Simulation summary

G0W0 from r2SCAN predicts that CaFe2O4-type monocalcium gallate has a smallest direct quasiparticle gap from G0W0 on top of r2SCAN of 5.83 eV and a G₀W₀/r²SCAN gap difference E_g(direct) − E_g(fundamental) of 0.14 eV.

G0W0 from r2SCAN predicts that InPSe2S2 [P1] (start: r²SCAN) has a smallest direct quasiparticle gap from G0W0 on top of r2SCAN of 3.49 eV and a G₀W₀/r²SCAN gap difference E_g(direct) − E_g(fundamental) of 0.18 eV.

G0W0 from r2SCAN gives calcium magnesium nitride [P-3m1] (start: r²SCAN) a smallest direct quasiparticle gap from G0W0 on top of r2SCAN of 3.79 eV and a G₀W₀/r²SCAN gap difference E_g(direct) − E_g(fundamental) of 0.00 eV. Measurements on it find a band gap of 3.25 eV (powder, optical reflectance).

G0W0 from r2SCAN predicts that defect chalcopyrite cadmium gallium telluride (start: r²SCAN) has a smallest direct quasiparticle gap from G0W0 on top of r2SCAN of 2.28 eV and a G₀W₀/r²SCAN gap difference E_g(direct) − E_g(fundamental) of 0.00 eV.

G0W0 from r2SCAN predicts that zinc-blende GeSi [F-43m] (start: r²SCAN) has a smallest direct quasiparticle gap from G0W0 on top of r2SCAN of 2.70 eV and a G₀W₀/r²SCAN gap difference E_g(direct) − E_g(fundamental) of 1.45 eV.

G0W0 from r2SCAN gives caesium germanium iodide [R3m] (start: r²SCAN) a smallest direct quasiparticle gap from G0W0 on top of r2SCAN of 1.45 eV and a G₀W₀/r²SCAN gap difference E_g(direct) − E_g(fundamental) of 0.00 eV. Experimentally, CsGeI3 (R3m) has a band gap of 1.6 eV.